C3H5N5O (P21/c): calculated and measured properties

Volume
- experiment: 9.49 Å³/atom (diffraction)
- calculated, r2SCAN+rVV10: 8.99 Å³/atom